DFT results

- orthorhombic ordered Cd0.5Hg0.25Zn0.25Se in No. 44: PET-OMat-S (machine-learned potential) bulk modulus B0 45 GPa
- trigonal TiW2S2Se4 in No. 156: DFT-LDA reflectance R at λ = 589 nm 38.42 %, 589 nm refractive index 4.119, extinction coefficient at 589 nm 0.743, 193 nm refractive index 1.579, extinction coefficient at 193 nm 2.072
- In4SbSe3 in I4/mmm, -1% biaxial strain in the (001) plane: r²SCAN calculated band-gap energy 0.00 eV
- tetragonal LaAu4In3 in No. 123: PET-OMAD-S (machine-learned potential) V/N 23.2 Å³/atom
- Mo3S3Se2Te in P3m1: GFN1-xTB (tight binding) (remark: doubtful: it relaxed to a cell whose proportions differ from the given one's by over 8%; without LO-TO splitting) highest phonon wavenumber at q = 0 (without LO–TO splitting) 381 1/cm
- monoclinic InGaAlSb3 in No. 8: r2SCAN+D3(BJ)-ATM calculated direct band gap 0.705 eV
- cubic Rb3CrSe4 in No. 217: SevenNet-l3i5 (machine-learned potential) V/N 36.4 Å³/atom
- monoclinic Ba2Ag2TiSe4S in No. 8, fixed Ba2Ag2ZrSe4S cell: optB88-vdW N(E) within ~0.2 eV of EF 0.121 states/eV per atom
- tetragonal YInCu2O2Se2 in No. 99: MACE-MPA-0 (machine-learned potential) formation energy -1.32 eV per atom
- beta-PbO2 in P42/mnm: SevenNet-0 (machine-learned potential) V/N 14.8 Å³/atom [lab value: volume 13.88 Å³/atom (diffraction)]
- Cu2SiSTe2 in I4mm: PET-OMat-S (machine-learned potential) minimum optical phonon frequency ω_min at the Γ point (imaginary modes negative) -85.95 1/cm
- rhombohedral RbAuF6 in No. 148, (0001)-plane biaxial strain: +1%: vdW-DF-C09 V/N 15.6 Å³/atom
- orthorhombic Ni5Ag3 in No. 65: GGA-PBEsol net magnetization 0.26 μB per atom
- orthorhombic LaMnGe in No. 59, AFM ↑↓↑↓: HSE maximum site-projected spin moment 3.903 μB [lab value: LaMnGe (P4/nmm): ordered moment 2.41 μB (for Mn, 280 K, neutron powder diffraction)]
- hexagonal Ga4SiC4 in No. 186: GLLB-SC harmonic mean of the directional hole effective masses 0.515 m0
- monoclinic ordered Ge4BiAs0.5P1.5 in No. 6: r2SCAN+rVV10 V/N 20.5 Å³/atom
- trigonal Mg6Rh2Pt in No. 164: DFT-LDA (remark: doubtful: it includes the strain energy of another functional's geometry) formation energy -0.44 eV per atom
- tetragonal GdNi2P2 in No. 139, +0.8% axial strain in the [100] direction: EV93 net magnetization 1.38 μB per atom
- trigonal Sn3Zn3Se5Te in No. 156: BLYP (remark: doubtful: it includes the strain energy of another functional's geometry) formation energy -0.44 eV per atom
- monoclinic Sr4BiBr5 in No. 12: GLLB-SC harmonic mean of the directional hole effective masses 0.622 m0
- tetragonal Na2SnBrI3 in No. 107, at 1.5 gigapascals: r2SCANh calculated direct band gap 1.326 eV
- trigonal Co6IrGe4 in No. 156: GGA-PBEsol net magnetization 0.34 μB per atom
- trigonal Ti8Al4CN3 in No. 164: DFT-LDA N(E) within ~0.4 eV of EF 0.440 states/eV per atom
- rhombohedral In5GaAlSb7 in No. 160, fixed In5GaAlAs7 cell: GGA-PBEsol N(E) within ~0.4 eV of EF 0.442 states/eV per atom